r2SCAN run on ZnMnSe₂ [I4̄2d] finished: maximum local magnetic moment = 4.25 Bohr magnetons, magnetisation μ0M = 0.00 T, FM stabilisation energy against the most favourable competing order = -81 meV per magnetic atom
r2SCAN+rVV10 run on FeCuAsI [P2₁] finished: maximum local magnetic moment = 2.72 Bohr magnetons, magnetisation μ0M = 0.00 T, absolute DOS spin polarization at EF = 0.00 %, FM stabilisation energy against the most favourable competing order = -78 meV per magnetic atom
r2SCAN run on Ca₂MgMn₂P₂O₂ [I4/mmm] finished: maximum local magnetic moment = 3.64 Bohr magnetons, magnetisation μ0M = 0.00 T, FM stabilisation energy against the most favourable competing order = -559 meV per magnetic atom
r2SCAN run on Fe₅ZnAl₉ [I4] finished: maximum local magnetic moment = 1.11 Bohr magnetons, magnetisation μ0M = 0.00 T, absolute DOS spin polarization at EF = 0.00 %, FM stabilisation energy against the most favourable competing order = -27 meV per magnetic atom
r2SCAN+U run on Cu3MgCo8O16 [C222] finished: maximum local magnetic moment = 0.67 Bohr magnetons, magnetisation μ0M = 0.00 T, FM stabilisation energy against the most favourable competing order = -12 meV per magnetic atom
r2SCAN+rVV10 run on CoGaNb₄Te₄ [Ibam] finished: maximum local magnetic moment = 1.79 Bohr magnetons, magnetisation μ0M = 0.00 T, absolute DOS spin polarization at EF = 0.00 %, FM stabilisation energy against the most favourable competing order = -11 meV per magnetic atom
r2SCAN run on Mo₃CrC₃ [Pmm2] finished: maximum local magnetic moment = 2.50 Bohr magnetons, magnetisation μ0M = 0.02 T, absolute DOS spin polarization at EF = 5 %
r2SCAN run on MnFeAl₂ [I4/mmm] finished: maximum local magnetic moment = 3.24 Bohr magnetons, magnetisation μ0M = 0.00 T, absolute DOS spin polarization at EF = 0.00 %, FM stabilisation energy against the most favourable competing order = -28 meV per magnetic atom [observed: MnFeAl2 (alloy, Pm-3m): saturation moment per atom 0.4725 μB (5 K, vibrating sample magnetometry)]
r2SCAN+rVV10 run on Ni₂TeS₂ [P1̄] finished: maximum local magnetic moment = 0.32 Bohr magnetons, magnetisation μ0M = 0.01 T, absolute DOS spin polarization at EF = 22 %
r2SCAN run on CrGa₄Ge [C2/m] finished: maximum local magnetic moment = 2.04 Bohr magnetons, magnetisation μ0M = 0.00 T, absolute DOS spin polarization at EF = 0.00 %, FM stabilisation energy against the most favourable competing order = -16 meV per magnetic atom
r2SCAN run on LaMgNiN₂ [Pmmn] (remark: the magnetic order is undecided) finished: maximum local magnetic moment = 0.74 Bohr magnetons, magnetisation μ0M = 0.15 T, absolute DOS spin polarization at EF = 99 %, FM stabilisation energy against the most favourable competing order = 1 meV per magnetic atom
r2SCAN run on La2WO5 [P4/nmm] (remark: the magnetic order is undecided) finished: maximum local magnetic moment = 0.36 Bohr magnetons, magnetisation μ0M = 0.00 T
r2SCAN+U run on Ni₂SnO₄ [Fd3̄m] finished: maximum local magnetic moment = 1.70 Bohr magnetons, magnetisation μ0M = 0.00 T, FM stabilisation energy against the most favourable competing order = -4 meV per magnetic atom
r2SCAN+U run on Mo2ReO8 [C2/m] finished: maximum local magnetic moment = 0.92 Bohr magnetons, magnetisation μ0M = 0.00 T
r2SCAN+rVV10 run on FeGeS₂ [P2₁/m] finished: maximum local magnetic moment = 2.98 Bohr magnetons, magnetisation μ0M = 0.00 T, FM stabilisation energy against the most favourable competing order = -100 meV per magnetic atom
r2SCAN run on DyYbHf [P312] (remark: 4f moments left out; the magnetic order is undecided) finished: maximum local magnetic moment = 0.24 Bohr magnetons, magnetisation μ0M = 0.05 T, absolute DOS spin polarization at EF = 6 %, FM stabilisation energy against the most favourable competing order = 0.0 meV per magnetic atom
r2SCAN run on TiWSn2 [P4/n] finished: maximum local magnetic moment = 0.65 Bohr magnetons, magnetisation μ0M = 0.00 T, absolute DOS spin polarization at EF = 0.00 %
r2SCAN+U run on BaSrTiF₆ [Imm2] (remark: the magnetic order is undecided) finished: maximum local magnetic moment = 1.50 Bohr magnetons, magnetisation μ0M = 0.17 T, FM stabilisation energy against the most favourable competing order = 0.0 meV per magnetic atom
r2SCAN+U run on Na₇TaMo₄Tc₃O₂₄ [P1] (remark: the magnetic order is undecided) finished: maximum local magnetic moment = 1.30 Bohr magnetons, magnetisation μ0M = 0.00 T, FM stabilisation energy against the most favourable competing order = -148 meV per magnetic atom
r2SCAN run on HfMnSn2 [I4/mmm] (remark: the magnetic order is undecided) finished: maximum local magnetic moment = 3.96 Bohr magnetons, magnetisation μ0M = 0.01 T, absolute DOS spin polarization at EF = 21 %, FM stabilisation energy against the most favourable competing order = -3 meV per magnetic atom
r2SCAN run on CoSn [P4/nmm] finished: maximum local magnetic moment = 1.77 Bohr magnetons, magnetisation μ0M = 0.50 T, absolute DOS spin polarization at EF = 24 %, FM stabilisation energy against the most favourable competing order = 35 meV per magnetic atom
r2SCAN+U run on Cu₃O₂(BO₃) [P2₁/c] finished: maximum local magnetic moment = 0.67 Bohr magnetons, magnetisation μ0M = 0.00 T, FM stabilisation energy against the most favourable competing order = -9 meV per magnetic atom
r2SCAN run on Sc₂W [P4/nmm] (remark: the magnetic order is undecided) finished: maximum local magnetic moment = 0.61 Bohr magnetons, magnetisation μ0M = 0.29 T, absolute DOS spin polarization at EF = 27 %, FM stabilisation energy against the most favourable competing order = 0.0 meV per magnetic atom
r2SCAN run on Mn₂CrS₃ [Ibam] finished: maximum local magnetic moment = 4.07 Bohr magnetons, magnetisation μ0M = 0.00 T, FM stabilisation energy against the most favourable competing order = -183 meV per magnetic atom